First-principles data

Sr₂AuO₂F [R-3m, #166] was studied in TASK, where its theoretical band gap equals 3.81 eV.
MgCdZnTeSe2 [Pm] was studied in LDA (remark: doubtful: it includes the strain energy of another functional's geometry), where its formation energy equals -0.67 eV atom⁻¹.
CaFe₂Si₂ [I4/mmm, #139] (uniaxially strained by -2% along [100]) was studied in PET-OMat-S (machine-learned potential), where its strain energy Es equals 2.785 meV per atom and its σ (uniaxial, tension positive) equals -2.691 GPa.
Within AM05, B19 MoRh [Pmma] (+2.4% uniaxial strain along [010]) is found to have an atomic volume of 14.4 Å3/atom.
Within mBEEF, ordered Cs₀.₅Rb₀.₅AuSe [Amm2, #38] is found to have a theoretical band gap of 2.24 eV.
wurtzite CdS [P63mc] (-1% uniaxial strain along [1-100]) was studied in PET-OMat-S (machine-learned potential), where its strain energy Es equals 0.386 meV per atom and its σ (uniaxial, tension positive) equals -0.474 GPa.
RbCdSb [P6₃/mmc, #194] was studied in PBEsol+D3(BJ), where its atomic volume equals 33.4 Å3/atom.
In the lab, unstrained Al2O3 (hexagonal, R-3c) shows a density of 4 g/cm³. Within HSE06, Al₂O₃ [R3m, #160] (-1.2% (10-10) biaxial strain) is found to have a cell length c of 17.11 Å, a ρ_calc of 3.812 g/cm3, an average nearest-neighbor distance of 1.850 Å, a shortest O nearest-neighbour distance of 1.731 Å, a maximum first-shell bond length around oxygen of 2.005 Å and a lattice strain perpendicular to the (10-10) planes of 1.042 %.
Within optB88-vdW, La₂ZnSi [Fm-3m, #225] (remark: without LO-TO splitting) is found to have a highest optical phonon frequency at Γ of 202 cm-1.
Within PBEsol, Na₄ZnAs₂ [R-3m, #166] ((0001) biaxial strain, ε∥ = -2.4%, ε⊥ = 0) is found to have a strain energy Es of 5.654 meV per atom and an average in-plane stress (tensile positive) of -1.503 GPa.
When unstrained GeTe (R3m) is measured, the highest zone-centre phonon is 123 cm⁻¹ (Raman). alpha-GeTe [R3m] (+0.5% uniaxial strain along [1-100]) was studied in HSE06 (remark: without LO-TO splitting), where its highest optical phonon frequency at Γ equals 155 cm-1.
TiP2O6F2 [P-3] was studied in r2SCAN+D3(BJ), where its formation energy equals -2.81 eV atom⁻¹.
Within r2SCAN, In₂Al₂N₃Sb [Pm, #6] (remark: without LO-TO splitting) is found to have a highest optical phonon frequency at Γ of 710 cm-1.
Within PBEsol+DMFT, AlB2-type VB2 [P6/mmm] (-1.5% uniaxial strain along [0001]) is found to have a largest paramagnetic-state d-shell local moment at long times of 0.114 μ_B, a max. instantaneous d moment of 1.757 μ_B and a quasiparticle mass enhancement factor m*/mb of 1.185.
MnIrCoGe [F-43m] (at 6 GPa) was studied in PBEsol, where its atomic volume equals 12.4 Å3/atom.
Co₂PdAl₃ [P-3m1, #164] was studied in LDA (remark: doubtful), where its atomic volume equals 11.9 Å3/atom.
Within PBEsol, La2Cu2Al5Ga [Amm2] is found to have a formation energy of -0.51 eV atom⁻¹.
Within PET-OMat-S (machine-learned potential), Fe5CoTe6 [R-3] is found to have a GH of 29.80 GPa, a modulus of elasticity (Hill average) of 69.09 GPa, a highest zone-center phonon frequency of the computed cell of 194.4 cm-1, a mixing enthalpy with respect to P63/mmc CoTe and P63/mmc FeTe of 4.765 meV per atom, a Poisson's ratio νH in the Hill approximation of 0.159 and a longitudinal sound velocity vl (polycrystalline) of 3.013 km s⁻¹.
Ca₂AgGa [Fm-3m, #225] was studied in HSE06 (remark: without LO-TO splitting), where its highest optical phonon frequency at Γ equals 191 cm-1.
Zn₂GaPN₄ [I-4, #82] (+3% (001) biaxial strain) was studied in r2SCAN, where its atomic volume equals 10.9 Å3/atom.
Within r2SCAN+D3(BJ), ThNBr [P4/nmm] is found to have a theoretical band gap of 2.90 eV.
Within PBEsol, SnTiGe₂Te₂ [P4mm, #99] (uniaxially strained by -1.2% along [001]) is found to have a lowest zone-center optical phonon frequency (negative if imaginary) of 41.13 cm-1.
Within HSE06, TiTe₃ [P4/mmm, #123] is found to have a magnetization M of 0.46 μB per atom.
Al6P2As3Sb [Pmm2] was studied in LDA, where its theoretical band gap equals 0.71 eV.
Within PBEsol, MgYCu₂ [Fm-3m, #225] (remark: doubtful: two programs disagree under PBEsol) is found to have a total EPC strength λ of 0.707.
PtS₂Cl₂ [C2/m, #12] was studied in r2SCAN+D3(BJ) (remark: doubtful), where its hole conductivity effective mass (directional harmonic mean) equals 0.653 m_0.
Within rVV10+SOC, TiVTaS₆ [P3m1, #156] (lattice fixed to that of TiSnTaS₆) is found to have a DOS near EF (about ±0.2 eV) of 0.524 states/eV per atom, a largest local spin magnetic moment μ_spin of 1.184 μ_B and a largest single-atom μ_orb (magnitude) of 0.019 μ_B.
Within HISS+SOC, Zr₈AgAuIn₂ [C2/m, #12] ((001) biaxial strain, ε∥ = +3%, ε⊥ = 0) is found to have a DOS near EF (about ±0.4 eV) of 0.768 states/eV per atom and an average in-plane stress (tensile positive) of 5.135 GPa.
NbReSe2Te2 [P3m1] was studied in rVV10, where its formation energy equals -0.23 eV atom⁻¹.
Within HSE06, Sr₂CdI₆ [C2/m, #12] (remark: doubtful: it includes the strain energy of another functional's geometry) is found to have a formation energy of -1.56 eV atom⁻¹.
Ta2NbSn2 [P4/mbm] was studied in r2SCAN, where its lowest zone-center optical phonon frequency (negative if imaginary) equals 36.11 cm-1.
Within PBEsol, BaAg2Te2 [I4/mmm] is found to have an atomic volume of 27.8 Å3/atom.